wurtzite BeTe, (0001) biaxial strain, ε = -0.75% by r2SCAN -> average ε∞ 6.920; vs experimental value: unstrained BeTe (zinc blende, F-43m): electronic permittivity = 7 (298 K, infrared reflection)
zinc-blende GaP (F-43m) by PBE -> average ε∞ 10.62, directionally averaged long-wavelength refractive index 3.259, birefringence Δn (ne − no) 0.000; vs experimental value: electronic permittivity = 9.11 (cubic), refractive index = 3.37 (sphalerite)
Zn3CdMg2O6 (Cm), uniaxial strain ∥ [001]: -2.25%, transverse dimensions constant by PBEsol (remark: doubtful) -> average ε∞ 4.447, directionally averaged long-wavelength refractive index 2.109
AlCsSe2 (Fd-3m) by PBEsol (remark: doubtful) -> average ε∞ 4.765, directionally averaged long-wavelength refractive index 2.183
ordered AgCl0.5Br0.5 (R-3m), (0001) biaxial strain, ε = -1.5% by PBE (remark: doubtful) -> average ε∞ 5.491
rock-salt CsCl by PBE+D3(BJ) -> average ε∞ 2.466, directionally averaged long-wavelength refractive index 1.570, birefringence Δn (ne − no) 0.000; vs experimental value: refractive index = 1.534 (at 589 nm, 6-coordinate polymorph); CsCl (Pm-3m): electronic permittivity = 2.63 (290 K)
In2AlP3 (P3m1) by PBEsol (remark: doubtful) -> average ε∞ 10.06, directionally averaged long-wavelength refractive index 3.172
AlGa2P2As (P3m1) by PBE (remark: doubtful) -> average ε∞ 10.67
ordered Mg0.75Zn0.25O (Pm-3m) by PBEsol -> average ε∞ 3.833
CaC2 (P-1), started as P-1 (form 1) by PBEsol -> average ε∞ 4.179, directionally averaged long-wavelength refractive index 2.044; vs experimental value: CaC2 (tetragonal, I4/mmm): refractive index = 1.75 (at 589 nm, 298 K)
AlBN2 (P-6m2), pressure: 1 GPa by PBE+D3(BJ) -> average ε∞ 4.675
delafossite TaAgN2 by PBE (remark: doubtful) -> average ε∞ 13.54, directionally averaged long-wavelength refractive index 3.680
alpha-GaN by PBE -> average ε∞ 5.811, directionally averaged long-wavelength refractive index 2.410; vs experimental value: electronic permittivity = 5.3, refractive index = 2.4 (hexagonal)
Ba3Ti2SnO9 (Cmm2) by PBE -> average ε∞ 5.372, directionally averaged long-wavelength refractive index 2.318
ordered Al0.5Ga0.5N (P3m1) by PBEsol -> average ε∞ 5.235, directionally averaged long-wavelength refractive index 2.288, birefringence Δn (ne − no) 0.037; vs experimental value: Al0.5Ga0.5N (alloy, P63mc): electronic permittivity = 4.4 (film, in the basal plane, infrared ellipsometry)
SnHfS2Se2 (C2) by PBEsol (remark: doubtful) -> average ε∞ 6.755, directionally averaged long-wavelength refractive index 2.599
InAlN2 (P3m1), -0.5% uniaxial strain along [0001] by PBEsol (remark: doubtful) -> average ε∞ 6.329
4H-SiC (P6_3mc) by PBEsol+D3(BJ) -> average ε∞ 7.221; vs experimental value: electronic permittivity = 6.78 (4H, along c)
wurtzite BP, (0001) biaxial strain, ε = -1% by PBEsol+D3(BJ) -> average ε∞ 9.310; vs experimental value: unstrained BP (zincblende, F-43m): electronic permittivity = 8.6
anatase-type ZrO2, uniaxial strain ∥ [001]: -1% by LDA -> average ε∞ 4.480, directionally averaged long-wavelength refractive index 2.117, birefringence Δn (ne − no) -0.047; vs experimental value: unstrained ZrO2 (baddeleyite, P21/c): size of the birefringence = 0.07 (greatest minus least index); unstrained ZrO2 (phase not stated): electronic permittivity = 4.8 (from refractive index squared), refractive index = 2.19
GaB2N2P (P3m1) by PBEsol (remark: doubtful) -> average ε∞ 7.172, directionally averaged long-wavelength refractive index 2.678
AgBF4 (Cmcm) by r2SCAN -> average ε∞ 2.095, directionally averaged long-wavelength refractive index 1.448
InS (R3m) by PBE+D3(BJ) (remark: doubtful) -> average ε∞ 7.191
MgS2 (R-3m), C2/m before relaxation by PBE (remark: doubtful) -> average ε∞ 6.031, directionally averaged long-wavelength refractive index 2.456
layered alpha-AlLiO2, (0001) biaxial strain, ε = +1.2% by r2SCAN -> average ε∞ 2.933
ZnSiN2 (R3m) by PBE+D3 (remark: doubtful) -> average ε∞ 5.953
CuAu-ordered Al0.5Ga0.5As, (110) biaxial strain, ε = -1.5% by PBE (remark: doubtful) -> average ε∞ 11.78
c-BN by PBE -> average ε∞ 4.606; vs experimental value: electronic permittivity = 4.5 (zincblende)
rhombohedral AlLaO3 by PBE -> average ε∞ 4.699, directionally averaged long-wavelength refractive index 2.168, birefringence Δn (ne − no) -0.018; vs experimental value: electronic permittivity = 4.51 (perovskite, single crystal, FTIR reflectivity with factorized TO-LO fit), refractive index = 2 (at 1240 nm, spectroscopic ellipsometry)
ordered MgS0.5Se0.5 (P3m1), pressure: 4 GPa by PBE+D3 -> average ε∞ 4.391
LiAlSe2 (R3m) by PBEsol (remark: doubtful) -> average ε∞ 5.476
wurtzite AlAs, +3.6% biaxial strain in (10-10), no Poisson relaxation by PBEsol (remark: doubtful) -> average ε∞ 10.12; vs experimental value: unstrained AlAs (zincblende, F-43m): electronic permittivity = 8.16